First-principles data

Crystal; Space group; Case; Method; Remark; Highest phonon wavenumber at q = 0 (without LO–TO splitting) [cm^-1]; expt.
NaCdIrH6; F-43m; on the lattice of NaMgIrH6; DFT-r2SCAN; without LO-TO splitting; 2166; -
ordered CdGa0.5Al0.5; C2/m; -; DFT-PBEsol; without LO-TO splitting; 202; -
LuTaSe4; P2/c; -2% uniaxial strain along [010]; DFT-r2SCAN; without LO-TO splitting; 269; -
LaHf2Zn3In6; C2/m; -; DFT-PBEsol; without LO-TO splitting; 208; -
Ti2TaW2N5; P3m1; -; MACE-MPA-0 (machine-learned potential); without LO-TO splitting; 546; -
ZrSnPtS6; P3m1; +2.25% shear strain between [11-20] and [1-100]; HSE06+D3(BJ); without LO-TO splitting; 384; -
Y2CuZnAs2O2; P-4m2; +2.4% biaxial strain in the (110) plane; DFT-HSE06; without LO-TO splitting; 544; -
GaAl3As2BiSb; Cm; -; PET-OMat-S (machine-learned potential); without LO-TO splitting; 339; -
RbScSe2; R-3m; -; PET-OMAD-S (machine-learned potential); without LO-TO splitting; 270; -
MoPt2-type WPt2; -; -; DFT-PBEsol; without LO-TO splitting; 190; -
PbSn2SSe2; P-3m1; -; PET-MAD-S 1.6 (machine-learned potential); without LO-TO splitting; 179; -
P2O2S; P-3m1; -; MACE-MPA-0 (machine-learned potential); "doubtful: it relaxed to a cell whose proportions differ from the given one's by over 8%; without LO-TO splitting"; 953; -
K2PbZrTe4; P2/m; -; SevenNet-0 (machine-learned potential); without LO-TO splitting; 140; -
BaHgAsH; P4/nmm; -0.5% biaxial strain in the (001) plane; PET-MAD-S 1.6 (machine-learned potential); without LO-TO splitting; 746; -
ScAgCd2; Fm-3m; on the lattice of ScAgZn2; DFT-HSE06; without LO-TO splitting; 275; -
A15 Nb3Sb; -; at 2 GPa; DFT-PBEsol; without LO-TO splitting; 254; Nb3Sb (Pm-3n) at ambient pressure: highest zone-centre phonon = 264.6 cm⁻¹ (single crystal, 33 K, Raman scattering)
Ba5Te3SSe; Cm; +3.6% shear strain between [001] and [010]; PET-OMAD-S (machine-learned potential); without LO-TO splitting; 174; -
Sc3InY2N6; Pmmm; -; PET-MAD-S 1.6 (machine-learned potential); without LO-TO splitting; 626; -
RhAl3; P4/nmm; -; PET-OMat-S (machine-learned potential); without LO-TO splitting; 360; -
CdZn3Ge2O8; R-3m; -; DFT-PBEsol; without LO-TO splitting; 718; -
Mg2CdO3; Cmcm; -; DFT-r2SCAN; without LO-TO splitting; 563; -
KC2O2; C2/m; on the lattice of RbC2O2; DFT-PBEsol; without LO-TO splitting; 1771; -
anti-CdCl2-type diyttrium carbide; -; +4.5% shear strain between [11-20] and [1-100]; PET-OMat-S (machine-learned potential); without LO-TO splitting; 388; -
Pb6CdSTe6; R3m; -; GFN1-xTB (tight binding); without LO-TO splitting; 251; -